Calculated properties

## ZrTiMo intermetallic in Imma, orthorhombic
DFT (r2SCAN) results
r²SCAN adsorption energy of F: -3.184 eV

## NdCuS2 (neodymium copper sulfide) in P2_1/c, monoclinic
r²SCAN, without spin-orbit coupling, over all directions results
conduction-band effective mass: 0.48 mₑ

## PrNi5B2 (praseodymium nickel boride) in P4/mmm, tetragonal, (110) facet
DFT (r2SCAN) results
remark: on the Ni side of (110), C next to Ni, H to Ni and Pr
r2SCAN dissociative adsorption energy of CH4 (adjacent fragments): -0.52 eV

## Mg4TeSe2S in P-4m2
r²SCAN+U, scaled to measurement results
Eem(Mn²⁺) from r²SCAN+U: 2.23 eV

## ε-cobalt monosilicide, temperature: 300
scattering in proportion to the density of states in r²SCAN results
Seebeck coefficient α (no doping, 300 K, 1/τ ∝ DOS): -83 μV K⁻¹

## LaNi9Si2 (lanthanum nickel silicide) in I4_1/amd, tetragonal
DFT (r2SCAN) results
theoretical energy band gap: 0.00 eV

## NaGe3Te4 in Cmmm, orthorhombic, (010) facet, another cut
r²SCAN+rVV10 results
remark: perhaps lowered by a distortion
E_surf: 0.34 J/m²

## ScFe3Si2 (scandium iron silicide) in Pmmn, orthorhombic, (312) facet, slab: large
DFT (r2SCAN) results
r²SCAN adsorption energy of O: -1.895 eV

## Cd3Se2S in Cc, monoclinic, interstitial H
r²SCAN+rVV10, against HSE06's band edges results
trap depth of the deepest defect level, relative to the nearest band edge: 0.03 eV
donor level below the CBM: 0.03 eV
acceptor transition level relative to the valence band maximum: 1.66 eV
defect formation energy of interstitial hydrogen in the +1 charge state for EF at the top of the valence band: 0.47 eV

## Ba2YInSe5 (barium yttrium indium selenide) in Cmc2_1, orthorhombic
hybrid DFT (HSE06) results
theoretical smallest direct gap: 2.04 eV
experimental value: band gap = 2.31 eV (powder, diffuse reflectance)

## SrIrO3 (strontium iridium oxide) in Cmcm, orthorhombic
DFT (r2SCAN) results
rigidity modulus: 84 GPa
elastic modulus: 217 GPa

## Cd3TeS2 in Fdd2
r²SCAN+rVV10 results
minimum site-exchange energy of two unlike atoms: 3.88 eV

## Sr2Zn5Si3 (strontium zinc silicide) in P4mm, tetragonal
DFT (r2SCAN) results
volume per atom: 19.1 Å^3/atom

## CrAu7 intermetallic in Fm-3m, cubic
DFT (r2SCAN) results
B0: 147 GPa

## θ-Al2O3 in C2/m
r²SCAN+rVV10 results
volume per atom: 9.3 Å^3/atom
experimental value: volume = 9.37 Å³/atom (diffraction)

## SrGe7P10 in P1, triclinic
DFT (r2SCAN) results
D_calc: 3.82 g/cm3
formation energy ΔEcp relative to the most competing phases: 43 meV atom⁻¹
crystal binding energy relative to isolated atoms: 3.65 eV atom⁻¹

## Y2Ni intermetallic in C2/m, monoclinic
DFT (r2SCAN) results
formation energy: -0.26 eV atom⁻¹

## CdBeS2 (cadmium beryllium sulfide) in Pna2_1, orthorhombic
DFT (r2SCAN) results
B0: 76 GPa

## CuPt2S4 (copper platinum sulfide) in Fd-3m, cubic, no spin
hybrid DFT (HSE06) results
volume per atom: 17.7 Å^3/atom

## copper zinc tin sulphide (Cu2ZnSnS4) in I-4, tetragonal
DD-r²SCANH with spin-orbit coupling results
DD-r2SCANH minimum direct gap minus fundamental gap: 0.00 eV

## Hf3Co2Si3 (hafnium cobalt silicide) in Cmcm, orthorhombic
DFT (r2SCAN) results
rigidity modulus: 112 GPa
elastic modulus: 279 GPa

## Y4N3 (yttrium nitride) in R-3m, rhombohedral
r²SCAN, for its lowest face results
specific surface energy: 1.10 J/m²
work function Φ: 2.35 eV

## AgZn2O(BO3) in P2_1/c, monoclinic
DFT (r2SCAN) results
rigidity modulus: 25 GPa
elastic modulus: 68 GPa

## LiCuAl2S4 (lithium copper aluminum sulfide) in I-4, tetragonal
DFT (r2SCAN) results
volume per atom: 18.9 Å^3/atom